WC run on CsCl-type PdIn finished: average DOS within approximately ±0.2 eV of the Fermi level = 0.350 states/eV per atom, Fermi velocity averaged over the Fermi surface = 9.948 10⁵ m/s
PET-MAD-S 1.6 (machine-learned potential) run on Hf₃TaCN₃ [Immm, orthorhombic] finished: lowest zone-centre optic mode frequency (negative when imaginary) = 93.33 cm^-1
LDA run on Ca₂MoInN [P4/mmm, tetragonal] (remark: doubtful) finished: average volume per atom = 19 Å3/atom
rev-vdW-DF2 run on MoAlB4 [P6/mmm] (remark: doubtful: it includes the strain energy of another functional's geometry) finished: formation energy from the elements = -0.2 eV/atom
PBEsol run on NaGaGeO₄ [I-4, tetragonal] (remark: without LO-TO splitting) finished: top zone-centre optical mode = 814 cm^-1
PBEsol run on Na2LiInBr2Cl4 [P1], -1.6% uniaxial strain along [100] finished: ΔE vs. the undeformed cell = 0.624 meV atom⁻¹, stress along the uniaxial loading direction (positive for tension) = -0.471 GPa
r2SCAN+rVV10 run on barium hexafluoroplumbate [R-3m, rhombohedral] finished: theoretical E_gap = 3.9 eV
PET-OMat-S (machine-learned potential) run on TaNbCo3Cu [R3m], +3% biaxial strain in the (0001) plane, other dimensions held finished: ΔE vs. the undeformed cell = 32.56 meV atom⁻¹, average in-plane stress (σxx + σyy)/2 (tensile > 0) = 12.52 GPa
HSE06 run on Pd₂Ga₃ [P-3m1, trigonal] finished: average volume per atom = 16 Å3/atom
GAM run on MgPb₃O₄ [P-43m, cubic] finished: directionally averaged hole effective mass (harmonic mean) = 1.112 m₀
PBEsol+SOC run on Ba4MnZn3Ge4 [I-42m] finished: theoretical E_gap = 0.0 eV
PBEsol run on MnFeGa₂ [Fm-3m, cubic], in the MnFeAl₂ lattice finished: magnetic moment = 0.7 Bohr magnetons per atom
PBEsol run on YWO4 [Cmmm], -2% biaxial strain in the (001) plane (remark: without LO-TO splitting) finished: top zone-centre optical mode = 833 cm^-1
GW (G0W0@r2SCAN) run on LiMgBN₂ [I-4m2, tetragonal] finished: theoretical E_gap = 4.7 eV
r2SCAN run on rock-salt strontium oxide, under uniaxial strain of -0.8% in the [111] direction finished: average volume per atom = 17 Å3/atom [expt.: unstrained SrO (Fm-3m): volume 17.18 Å³/atom (diffraction)]
PET-OMat-S (machine-learned potential) run on SrNbP₂O₈ [C2/m, monoclinic] finished: bulk modulus K = 65 GPa